DFT results

Al₅In₃N₂P₂Sb₄ (Cm, No. 8) by PET-OMat-S (machine-learned potential) => bulk modulus B 62 GPa
matlockite-type BaFCl (P4/nmm) by PET-OMat-S (machine-learned potential) => bulk modulus B 40 GPa [experiment: bulk modulus 62 GPa]
Ba₂LaNbO₆ (Fm-3m, No. 225), on the lattice of Ba2YNbO6 by PET-OMat-S (machine-learned potential) => bulk modulus B 167 GPa
PdNiCuAg (Cm) by EAM (force field) => bulk modulus B 139 GPa
zincblende SZn by GGA-PBEsol => bulk modulus B 79 GPa [experiment: bulk modulus 75.2 GPa (sphalerite, isotropic polycrystal average)]
InTe (P63/mmc), on the lattice of InSe by LDA => bulk modulus B 67 GPa [experiment: InTe (I4/mcm): bulk modulus 28.7 GPa (high-pressure diffraction)]
AlBLa₃ (Pm-3m, No. 221) by PET-OMat-S (machine-learned potential) => bulk modulus B 45 GPa
In₂SSe (P-6m2, No. 187) by PET-MAD-S 1.6+D3(BJ) (machine-learned potential) => bulk modulus B 31 GPa
MnRu₃ (Pmmm, No. 47) by MACE-MPA-0 (machine-learned potential) => bulk modulus B 249 GPa
L12 FeNi₃ (Pm-3m, No. 221) by GGA-PBE => bulk modulus B 195 GPa
HfNbO₄ (I4₁/amd, No. 141) by SevenNet-0 (machine-learned potential) => bulk modulus B 219 GPa
Cs (Im-3m) by r²SCAN => bulk modulus B 2 GPa [experiment: bulk modulus 2 GPa (298 K, isothermal)]